DFT results

formula, space group, method, bulk modulus [GPa], lab value
Ga3CuCa2, Cm, DFT-r2SCAN, 60, -
Al2Hf3, P4/mbm, DFT-r2SCAN, 123, -
YSBr, Pmmn, r2SCAN+rVV10, 26, -
corundum-type indium oxide, R-3c, DFT-r2SCAN, 176, "bulk modulus = 176 GPa (powder, room-temperature X-ray diffraction in a diamond anvil cell)"